Calculated properties

Experiment gives NbO2 (I41/a) a volume of 11.59 Å³/atom (diffraction). niobium dioxide [I4/mmm] was studied in SevenNet-0 (machine-learned potential), where its volume equals 14 Å³ per atom.

When CuSe (P63/mmc) is measured, the volume is 19.31 Å³/atom (diffraction). klockmannite copper(II) selenide [P6₃/mmc] was studied in DFT-r2SCAN, where its volume equals 20 Å³ per atom.

Within rSCAN, ScAlN2 [P-6m2] is found to have a volume of 12 Å³ per atom.

Al2NAs [Pmn21] was studied in DFT (LDA), where its volume equals 15 Å³ per atom.

NbSiGeC [R3m] was studied in PET-OMAD-S (machine-learned potential), where its volume equals 17 Å³ per atom.

When Sn (I41/amd) is measured, the volume is 27.06 Å³/atom (298 K, diffraction). tin [Pm3̄m] was studied in WC, where its volume equals 29 Å³ per atom.

LiYZn₆P₅ [I4mm] (under an applied pressure of 0.5 GPa) was studied in DFT (LDA), where its volume equals 17 Å³ per atom.

Eu5BGe3 [P63/mcm] was studied in PBE+U, where its volume equals 28 Å³ per atom.